Computed values

Ni8Ge3Si5 in #8 / PET-OMat-S (machine-learned potential) / lowest optical-branch frequency at the BZ center (negative for an imaginary mode) 95.48 cm-1
beta-trisilicon tetranitride / r²SCAN / lowest optical-branch frequency at the BZ center (negative for an imaginary mode) 185.1 cm-1 / mean electronic dielectric constant ε∞ 4.005; vs expt.: electronic permittivity = 4
InTe in C2/m, -1.5% biaxial strain in the (001) plane / PBE+D3(BJ) / lowest optical-branch frequency at the BZ center (negative for an imaginary mode) 46.00 cm-1
BaSrCl4 in #123 / PET-MAD-S 1.6 (machine-learned potential) / lowest optical-branch frequency at the BZ center (negative for an imaginary mode) 73.01 cm-1
Ge5Si9 in #160 / Tersoff (force field) / lowest optical-branch frequency at the BZ center (negative for an imaginary mode) 50.44 cm-1
CsCl-type LiAg, ε_[110] = +1%, uniaxial / vdW-DF-C09 / lowest optical-branch frequency at the BZ center (negative for an imaginary mode) 341.3 cm-1
tetragonal molybdenum digermanide, ε_biax = +1% in the (001) plane / GGA-PBEsol / lowest optical-branch frequency at the BZ center (negative for an imaginary mode) 185.1 cm-1
zinc-blende mercury(II) selenide, ε_biax = +1.5% in the (001) plane / MACE-MPA-0 (machine-learned potential) / lowest optical-branch frequency at the BZ center (negative for an imaginary mode) 98.29 cm-1
W3Ti4MoSi8 in #6 / SevenNet-l3i5 (machine-learned potential) / lowest optical-branch frequency at the BZ center (negative for an imaginary mode) 80.62 cm-1
TiHfCN in #123, ε_biax = -2% in the (001) plane / GGA-PBEsol / lowest optical-branch frequency at the BZ center (negative for an imaginary mode) 229.8 cm-1
LuGaO3 in #194, ε_[1-100] = -2.4%, uniaxial / MACE-MPA-0+D3(BJ) (machine-learned potential) / lowest optical-branch frequency at the BZ center (negative for an imaginary mode) 73.11 cm-1
NaCl-type strontium monotelluride, ε_biax = +1.6% in the (001) plane / GGA-PBEsol / lowest optical-branch frequency at the BZ center (negative for an imaginary mode) 105.9 cm-1
Hg3STe2 in #119 / GGA-PBE / lowest optical-branch frequency at the BZ center (negative for an imaginary mode) 13.41 cm-1
Nb5C2N3 in #12 / PET-OMat-S (machine-learned potential) / lowest optical-branch frequency at the BZ center (negative for an imaginary mode) -73.78 cm-1
wurtzite gallium monoarsenide, +1.5% biaxial strain in (0001), no Poisson relaxation / RPBE / lowest optical-branch frequency at the BZ center (negative for an imaginary mode) 54.47 cm-1
wurtzite aluminium arsenide / PET-MAD-S 1.6 (machine-learned potential) / lowest optical-branch frequency at the BZ center (negative for an imaginary mode) 77.03 cm-1
WMo in Cmmm, +1.6% uniaxial strain along [001], other dimensions held / PET-OMat-S (machine-learned potential) / lowest optical-branch frequency at the BZ center (negative for an imaginary mode) 129.9 cm-1
Cd3ZnSe4 in #4 / PET-OMAD-S+D3(BJ) (machine-learned potential) / lowest optical-branch frequency at the BZ center (negative for an imaginary mode) 29.44 cm-1
2H-tungsten(IV) selenide, +4.5% [1-100]/[0001] shear strain / PBE+D3(BJ) / lowest optical-branch frequency at the BZ center (negative for an imaginary mode) 21.34 cm-1 / mean electronic dielectric constant ε∞ 13.11 / n∞ (orientational average) 3.621; vs expt.: unstrained WSe2 (P63/mmc): refractive index = 4.5 (at 589 nm, only one index listed)
zinc-blende iron mononitride, ε_[110] = +1.6%, uniaxial / GGA-PBEsol / lowest optical-branch frequency at the BZ center (negative for an imaginary mode) 637.9 cm-1
AuGaSeTe in #160 / SevenNet-0 (machine-learned potential) / lowest optical-branch frequency at the BZ center (negative for an imaginary mode) 32.19 cm-1
PtSSe, two-dimensional crystal, in-plane strain: +0.8%, biaxial / GGA-PBEsol / lowest optical-branch frequency at the BZ center (negative for an imaginary mode) 207.0 cm-1
YSc2InN4 in #99, ε_biax = -2.25% in the (001) plane / GGA-PBEsol / lowest optical-branch frequency at the BZ center (negative for an imaginary mode) 106.7 cm-1
InGa3Se3S in #156, +2% biaxial strain in (0001), no Poisson relaxation / PET-OMat-S+D3(BJ) (machine-learned potential) / lowest optical-branch frequency at the BZ center (negative for an imaginary mode) 17.99 cm-1
YGaN2 in #166 / TPSS / lowest optical-branch frequency at the BZ center (negative for an imaginary mode) 88.32 cm-1
Hf2SSe3 in #156, ε_biax = -0.5% in the (0001) plane / PBE+D3(BJ) / lowest optical-branch frequency at the BZ center (negative for an imaginary mode) 23.87 cm-1
MoSi2-type AlAu2, fixed MnAu2 cell / revPBE / lowest optical-branch frequency at the BZ center (negative for an imaginary mode) 86.78 cm-1
CdHgTe2 in P3m1, +1% uniaxial strain along [11-20], other dimensions held / Stillinger-Weber (force field) / lowest optical-branch frequency at the BZ center (negative for an imaginary mode) 45.19 cm-1
manganese monotelluride in #194 / LDA (remark: doubtful) / lowest optical-branch frequency at the BZ center (negative for an imaginary mode) -76.74 cm-1
hcp yttrium, ε_[11-20] = +0.75%, uniaxial / r²SCAN / lowest optical-branch frequency at the BZ center (negative for an imaginary mode) 86.54 cm-1
CaF2-type nickel disilicide / GGA-PBE / lowest optical-branch frequency at the BZ center (negative for an imaginary mode) 297.0 cm-1
anhydrous calcium sulfate in #216 / GGA-PBE / lowest optical-branch frequency at the BZ center (negative for an imaginary mode) -29.94 cm-1